First-principles data

Task: estimate the DFT-r2SCAN result for HfMoSi<sub>4</sub>Zr<sub>2</sub> (Pm, no. 6).
Answer: average distance from the Mo site to its 7 nearest neighbors 2.673 Å

Q: What does DFT-PBEsol give for Hf<sub>2</sub>NbO<sub>8</sub>Ti (Cm, no. 8)?
A: The crystal density is 6.399 g/cm³, the average distance from each atom to its closest neighbor is 1.935 Å, the lattice constant a is 12.78 Å, the b-axis length is 3.895 Å, the c-axis length is 6.821 Å and the angle β between the conventional lattice vectors a and c is 106.9 degrees.

Task: estimate the DFT-PBE result for LaTaTe (P4/nmm, no. 129) (under 4 GPa pressure).
Answer: lattice constant a 3.963 Å, c-axis length 10.56 Å, crystal density 8.964 g/cm³, average distance from each atom to its closest neighbor 3.019 Å, minimum first-shell distance around La 3.128 Å and d<sub>max</sub> from La to its first coordination shell 3.963 Å

Task: estimate the DFT-PBEsol result for C<sub>2</sub>PbZnZr<sub>4</sub> (P-6m2, no. 187) (remark: doubtful: it includes the strain energy of another functional's geometry).
Answer: E<sub>f</sub> -0.66 eV per atom

Q: What does DFT-PBEsol give for SnSi3O8 (P2/m)?
A: The orientationally averaged effective hole mass (harmonic average) is 1.319 mₑ.

Q: What does DFT (LDA) give for Al<sub>2</sub>As<sub>2</sub>GaSb (P3m1, no. 156)?
A: The atomic volume is 24.4 A^3/atom.

Task: estimate the CHGNet 0.3.0 (machine-learned potential) result for Fe<sub>2</sub>S<sub>3</sub> (R-3c, no. 167) ((0001)-plane biaxial strain: +1.6%, cell clamped out of plane).
Answer: E<sub>strain</sub> 6.860 meV atom⁻¹ and average in-plane stress (tensile positive) 4.238 GPa

Q: What does DFT-PBE give for Cd4TeS3 (P-43m)?
A: The orientationally averaged effective hole mass (harmonic average) is 0.235 mₑ.

Q: What does DFT-PBEsol give for P<sub>2</sub>W (C2/m, no. 12) (uniaxial strain ∥ [100]: -2.25%, transverse dimensions constant)?
A: The average distance from each atom to its closest neighbor is 2.354 Å, the minimum first-shell distance around P is 2.157 Å and the d<sub>max</sub> from P to its first coordination shell is 2.732 Å.

Task: estimate the PET-OMat-S (machine-learned potential) result for m-HfO<sub>2</sub> (+3% (001) biaxial strain).
Answer: atomic volume 12.1 A^3/atom
Measurements on unstrained HfO2 (P21/c) find a volume of 11.53 Å³/atom (diffraction).

Task: estimate the DFT-PBE result for AlAsInP (Pmm2, no. 25) (under 1 GPa pressure).
Answer: d<sub>max</sub> from In to its first coordination shell 2.622 Å and change in cell volume -1.506 %

Task: estimate the r2SCAN+rVV10 result for MgO<sub>2</sub>Zn (C2/m, no. 12).
Answer: calculated E<sub>gap</sub> 3.32 eV
As measured, Mg0.5Zn0.5O (alloy) has a band gap of 4.5 eV (film, metastable solid solution).

Task: estimate the vdW-DF result for InS<sub>3</sub>Tl (R3m, no. 160).
Answer: atomic volume 25.8 A^3/atom

Q: What does DFT-PBE give for GaInSb<sub>2</sub> (P3m1, no. 156) (-1.5% [1-100] uniaxial strain)?
A: The lowest Γ-point phonon frequency excluding acoustic modes (imaginary reported as negative) is 31.49 cm^-1.

Q: What does DFT-r2SCAN give for N<sub>6</sub>Ti<sub>5</sub>Zr (C2/m, no. 12) (+1% (001) biaxial strain)?
A: The N(E) within ~0.4 eV of E<sub>F</sub> is 0.421 states/eV per atom, the E<sub>strain</sub> is 3.118 meV atom⁻¹ and the average in-plane stress (tensile positive) is 5.180 GPa.

Task: estimate the DFT-PBE result for HfMnO<sub>3</sub> (R-3, no. 148).
Answer: atomic volume 12.3 A^3/atom

Task: estimate the DFT-PBEsol result for SnSi2CGe2 (I-4m2) (-1.6% biaxial strain in the (001) plane).
Answer: strain along the (001) plane normal 1.736 %

Q: What does DFT-PBEsol give for TiTaGe2Si2 (C2)?
A: The atomic volume is 14.9 A^3/atom.

Q: What does SevenNet-l3i5 (machine-learned potential) give for Bi<sub>2</sub>Pd<sub>3</sub>Te<sub>2</sub> (R-3m, no. 166) (remark: without LO-TO splitting)?
A: The highest Γ-point phonon frequency is 219 cm^-1.

Q: What does DFT-PBE give for CaF2 (Fm-3m) (+2% biaxial strain in the (001) plane)?
A: The atomic volume is 14.4 A^3/atom.
As measured, unstrained CaF2 (Fm-3m) has a volume of 13.59 Å³/atom (diffraction).

Q: What does GW (G₀W₀@PBE) give for wurtzite AlN?
A: The calculated E<sub>gap</sub> is 5.58 eV.
Experimentally, it has a band gap of 6.28 eV (hexagonal, 0 K).

Q: What does DFT-PBE give for SnGe4SiN8 (C2/m) (+2.4% biaxial strain in the (010) plane)?
A: The d<sub>max</sub> from Sn to its first coordination shell is 2.144 Å and the strain along the (010) plane normal is -0.919 %.

Q: What does DFT-r2SCAN give for a two-dimensional (2D) nanosheet of Se<sub>2</sub>TaTe<sub>2</sub>W (remark: doubtful)?
A: The workfunction is 4.81 eV.

Q: What does DFT-PBEsol give for a two-dimensional (2D) nanosheet of GaInSe<sub>2</sub> (ε = +2% along the shortest lattice translation, zero transverse strain)?
A: The E<sub>strain</sub> is 2.178 meV atom⁻¹ and the in-plane uniaxial stress (+ tensile, − compressive) is 1.158 N/m.

Q: What does DFT-HSE06 give for Cd4SSeTe2 (Pm) (uniaxial strain ∥ [010]: +1%)?
A: The calculated minimum direct energy gap is 0.667 eV.

Task: estimate the DFT-PBE result for Ge<sub>5</sub>STe<sub>4</sub> (I4/mmm, no. 139) (remark: doubtful: the gap is so narrow that the bands may be crossed or inverted).
Answer: calculated minimum direct energy gap 0.045 eV

Task: estimate the PBE+D3(BJ) result for 1T-HfS<sub>2</sub> (P-3m1, no. 164).
Answer: lowest Γ-point phonon frequency excluding acoustic modes (imaginary reported as negative) 152.5 cm^-1

Task: estimate the MACE-MPA-0 (machine-learned potential) result for a sheet of MoS2 (+1.2% biaxial strain in its plane).
Answer: lowest Γ-point phonon frequency excluding acoustic modes (imaginary reported as negative) 246.6 cm^-1

Task: estimate the DFT-PBE result for VWO5 (I4mm) (at 6 GPa).
Answer: lattice constant a 5.104 Å, c-axis length 8.686 Å, crystal density 4.620 g/cm³, average distance from each atom to its closest neighbor 1.803 Å and average distance from the V site to its 5 nearest neighbors 1.810 Å

Task: estimate the DFT (LDA) result for AuO<sub>8</sub>S<sub>2</sub>Y (Amm2, no. 38) (under 10 GPa pressure).
Answer: lattice constant a 6.597 Å, b-axis length 6.591 Å, c-axis length 6.120 Å, crystal density 5.965 g/cm³, average distance from each atom to its closest neighbor 1.589 Å and average distance from the Au site to its 6 nearest neighbors 2.331 Å

Q: What does DFT-PBEsol give for GeIn<sub>2</sub>Lu (P4/mmm, no. 123)?
A: The elastic stiffness c13 is 55.54 GPa, the elastic stiffness c33 is 99.66 GPa, the elastic stiffness c44 is 33.13 GPa, the ν (Hill average) is 0.316, the v<sub>L</sub> (polycrystal) is 3.507 km s⁻¹ and the shear sound speed (polycrystalline) is 1.820 km s⁻¹.

Q: What does DFT-HSE06 give for AsBiGa<sub>2</sub> (P-4m2, no. 115) (-1.5% (110) biaxial strain)?
A: The calculated minimum direct energy gap is 0.208 eV.